First-principles data

| compound | space group | case | method | result | experiment |
|---|---|---|---|---|---|
| Mg₂P₂O₇ | #43 | spin-paired calculation | r2SCAN+U | theoretical E_gap 6.34 eV | - |
| AlTi₂Nb₂N₅ | #139 | - | r²SCAN | net magnetization 0.00 Bohr magnetons per atom | - |
| ordered W₀.₅Mo₀.₅S₂ | #174 | - | HSE06 | theoretical E_gap 1.48 eV | W0.5Mo0.5S2 (alloy, P63/mmc): band gap 1.4 eV (photoluminescence at ambient conditions) |
| Ti₅GeN₄ | #194 | - | r²SCAN | ρ_calc 5.68 g/cc; energy above the lowest-energy combination of other phases 13 meV atom⁻¹; cohesive energy (E_coh) 6.33 eV per atom; DOS at EF 0.45 per eV per atom | - |
| Hg₂GeTe₄ | #82 | temperature: 600, bands: hse06, carriers: holes, doping: 19 | perturbation theory (r2SCAN) | AMSET input high-frequency relative permittivity 12.8 | - |
| ZnIn6As4Se4 | F-43m | - | TASK | theoretical TASK lowest direct band gap minus fundamental band gap 0.00 eV | - |
| YInTeSe | #160 | - | HSE06+D3 | net magnetization 0.00 Bohr magnetons per atom | - |
| MnCoGe | #62 | - | r²SCAN | ρ_calc 7.96 g/cc; cohesive energy (E_coh) 4.17 eV per atom; DOS at EF 0.161 per eV per atom | - |